Calculated properties

When Cd₄Hg₂STe₅ (P3m1, no. 156) is calculated with TM, the formation energy per atom is -0.24 eV per atom. When La₂YCu₃O₆ (lanthanum yttrium copper oxide) (C2/m, no. 12) is calculated with DFT-PBEsol (remark: doubtful), the hole effective mass mh* harmonically averaged over directions is 1.905 m_0. We ran B1WC on HgAl₂Se₄ (mercury aluminum selenide) (P4̄2m, no. 111) and found that its cell volume per atom is 25.1 Å3/atom. In the lab, HgAl2Se4 (I-4) shows a volume of 24.99 Å³/atom (diffraction). We ran DFT-r2SCAN on vacancy-ordered double perovskite Cs₂TiBr₆ and found that its cell volume per atom is 35.1 Å3/atom. When Ti₄Ni₄In₂BiSb (I4̄, no. 82) is calculated with DFT-PBEsol, the formation energy per atom is -0.44 eV per atom. When MgGa₂Se₄ (magnesium gallium selenide) (P4̄2m, no. 111) is calculated with DFT-r2SCAN, the lowest optical phonon frequency at Γ (imaginary shown as negative) is 81.44 cm^-1. When intermetallic NbWAl (Imma, no. 74) is calculated with HSEsol, the calculated bandgap energy is 0.00 eV. When BaBiAsO₆ (P312, no. 149) (same cell size and shape as SrBiAsO₆) is calculated with r2SCAN+D3(BJ) (remark: without LO-TO splitting), the highest optical phonon frequency at Γ is 709 cm^-1. When Y₄GaSi₃ (yttrium gallium silicide) (Cm, no. 8) is calculated with DFT-PBEsol (remark: doubtful: it relaxed to a cell whose proportions differ from the given one's by over 8%), the formation energy per atom is -0.89 eV per atom. We ran PBEsol+U on CuMn₂InS₄ (copper manganese indium sulfide) (I4̄2m, no. 121) (same cell size and shape as CuMn₂InSe₄) and found that its largest atomic spin magnetic moment is 4.558 Bohr magnetons. We ran DFT-PBEsol on intermetallic TaW₄ (R3̄m, no. 166) (+1% biaxial strain parallel to (112̄0)) and found that its electronic DOS in a window of about ±0.2 eV centered on the Fermi energy is 0.387 states/eV per atom, its E_strain is 4.580 meV per atom and its average in-plane normal stress (+ tensile, − compressive) is 4.589 GPa. We ran DFT-HSE06 on intermetallic Rh₃CuAl₄ (P4/mmm, no. 123) and found that its lowest optical phonon frequency at Γ (imaginary shown as negative) is 93.59 cm^-1. We ran evGW0@r2SCAN on Li₃PSe₄ (Pmn2₁, no. 31) and found that its calculated Eg^dir is 3.869 eV. We ran WC on RuO2 (P42/mnm) and found that its electronic DOS in a window of about ±0.2 eV centered on the Fermi energy is 0.571 states/eV per atom. We ran rev-vdW-DF2 on ordered KCl₀.₂I₀.₈ (Immm, no. 71) and found that its cell volume per atom is 41.1 Å3/atom. We ran HISS on orthorhombic CsPbBr₃ (Pnma, no. 62) and found that its lowest optical phonon frequency at Γ (imaginary shown as negative) is 17.84 cm^-1.